Simulation summary

| Compound | Symmetry | System | Theory | Remark | Average volume per atom [Å3/atom] | experimental value |
|---|---|---|---|---|---|---|
| BeCd4Se3Te2 | Imm2 | at 2 GPa | DFT (r2SCAN) | - | 28 | - |
| SrBe2PAs | I4mm | - | hybrid DFT (HSE06) | - | 18 | - |
| ScSbSe3 | P21/m | ε_[100] = +2%, uniaxial | PET-OMAD-S+D3(BJ) (machine-learned potential) | - | 24 | - |
| Ba3Sr4O7 | Immm | ε_[001] = -3.6%, uniaxial | SevenNet-0 (machine-learned potential) | - | 19 | - |
| Mg6HgO7 | R-3m | - | WC | - | 10 | - |
| HfTi3N4 | Pmmm | - | optPBE-vdW | - | 10 | - |
| Li2Pb2S3 | C2/m | - | DFT (LDA) | doubtful: it relaxed to a cell whose proportions differ from the given one's by over 8% | 21 | - |
| Ta2W3CN4 | P-6m2 | - | DFT (r2SCAN) | - | 11 | - |
| CSi7 | R3 | - | PET-OMAD-S (machine-learned potential) | doubtful: the cells may differ in a second way, such as a distortion that only some of them made, so their differences needn't come from the stated change | 15 | - |
| YAgCuIn | Imm2 | - | DFT-PBEsol | - | 19 | - |
| Rb2Li2ThO4 | C2/m | - | SevenNet-l3i5 (machine-learned potential) | - | 18 | - |
| TaSnSe4 | P2/m | - | HSE06+D3(BJ) | - | 23 | - |
| V2Ru3Zn | P4/mmm | -2.4% uniaxial strain along [001] | hybrid DFT (HSE06) | - | 13 | - |
| zinc-blende CdS | F-43m | (110) in-plane biaxial strain of +0.5% | Stillinger-Weber (force field) | - | 25 | unstrained CdS (F-43m): volume = 24.81 Å³/atom (diffraction) |
| WNi2 | Immm | - | r2SCAN+rVV10 | - | 12 | - |
| Ti2Te | P63/mmc | - | optB88-vdW | - | 21 | - |
| ζ-Ti4N3 | - | - | DFT-PBEsol | - | 10 | - |
| RhZn2Ga | P63/mmc | - | DFT (r2SCAN) | - | 15 | - |
| BePb2SSe2 | P-3m1 | - | DFT-PBEsol | - | 22 | - |
| AgSn2 | Fm-3m | (111) in-plane biaxial strain of +0.8% | HSEsol | - | 25 | - |
| Ba2NiHg | R3m | - | r2SCAN+rVV10 | - | 38 | - |
| Mg6La4CuAg | Fmm2 | - | SevenNet-l3i5 (machine-learned potential) | doubtful: it relaxed to a cell whose proportions differ from the given one's by over 8% | 27 | - |
| InGaAl2P4 | P-42m | - | TM | - | 21 | - |
| Ac4N2Te3 | C2/m | - | DFT-PBEsol | - | 31 | - |